{"compound": "Co5Zr3Si", "space_group": "#164", "method": "r²SCAN", "volume [Å³/atom]": 13.9}
{"compound": "K4SiSeS3", "space_group": "#218", "method": "r2SCAN+rVV10", "volume [Å³/atom]": 28.6}
{"compound": "Ni2GeSi3", "space_group": "#166", "method": "r²SCAN", "volume [Å³/atom]": 13.6}
{"compound": "Y4N3F3", "space_group": "R32", "system": "no spin", "method": "r²SCAN", "volume [Å³/atom]": 15.8}
{"compound": "B2 TiCo", "space_group": "Pm-3m", "system": "no spin", "method": "r²SCAN", "volume [Å³/atom]": 12.8}
{"compound": "Mo6HfS14I4Br2Cl6", "space_group": "#12", "method": "r2SCAN+D4", "volume [Å³/atom]": 27.9}
{"compound": "LaRuAl4Si2", "space_group": "P4/mmm", "method": "r²SCAN", "volume [Å³/atom]": 18.2}
{"compound": "Ca2As2O7", "space_group": "#227", "method": "HSE06", "volume [Å³/atom]": 10.6}
{"compound": "Zr2GeAsSeS", "space_group": "#115", "method": "LDA", "volume [Å³/atom]": 17.8}
{"compound": "SnCaF6", "space_group": "#148", "method": "r²SCAN", "volume [Å³/atom]": 17.0}
{"compound": "Zr6Pb3N4", "space_group": "#187", "system": "no spin", "method": "r²SCAN", "volume [Å³/atom]": 17.4}
{"compound": "BeRb2SiO4", "space_group": "#186", "method": "r²SCAN", "volume [Å³/atom]": 14.1}
{"compound": "Ga6PtLa", "space_group": "#123", "method": "r²SCAN", "volume [Å³/atom]": 19.0}
{"compound": "LuPa3N4", "space_group": "P4/nmm", "method": "PBEsol", "volume [Å³/atom]": 14.3}
{"compound": "ZnHoAsO", "space_group": "#166", "method": "HSE06", "volume [Å³/atom]": 17.3}
{"compound": "SrNb2O6", "space_group": "P21/c", "observed": "volume 13.18 Å³/atom (diffraction)", "method": "r²SCAN", "volume [Å³/atom]": 13.3}
{"compound": "SrCaS2O8", "space_group": "#59", "method": "HSE06", "volume [Å³/atom]": 13.8}
{"compound": "RbBa3TaO6", "space_group": "R-3c", "method": "r2SCAN0", "volume [Å³/atom]": 17.7}
{"compound": "Al7CuZr4", "space_group": "#164", "method": "r²SCAN", "volume [Å³/atom]": 17.3}
{"compound": "ZnCu4AgO8", "space_group": "#12", "method": "r²SCAN", "volume [Å³/atom]": 11.3}
{"compound": "Hf22UMgO24N16", "space_group": "#6", "method": "r2SCANh", "volume [Å³/atom]": 13.9}
{"compound": "Li3Ir8Ge5", "space_group": "Pm-3m", "method": "PBEsol", "volume [Å³/atom]": 13.0}
{"compound": "IrSiS", "space_group": "P21/c", "method": "r²SCAN", "volume [Å³/atom]": 15.9}
{"compound": "K2BeTiO4", "space_group": "Pca21", "method": "r2SCAN+rVV10", "volume [Å³/atom]": 13.7}